First-principles data

crystal; space group; case; measured; method; volume [Å³/atom]
In5AlN6; P3m1; -; -; HISS; 14.3
luzonite Cu₃AsS₄; -; -; Cu3AsS4 (Pmn21): volume = 18.27 Å³/atom (diffraction); HSE03; 18.5
CaHfTiPt₂; I4̄m2; -; -; PET-OMAD-S (machine-learned potential); 21.0
Pd₃CuAg₂; P3̄m1; -; -; r2SCAN; 15.2
AuGaO2; R-3m; at 10 GPa; -; r2SCAN+rVV10; 11.3
Rh4Cu; I4/m; -; -; HSE06; 13.2
CaCdCu₄O₆; Pmm2; biaxial ε_∥ = +3%, (100) plane; -; HSE06; 12.7
Ga₃N₂As; P6₃mc; -; -; PET-OMAD-S (machine-learned potential); 14.6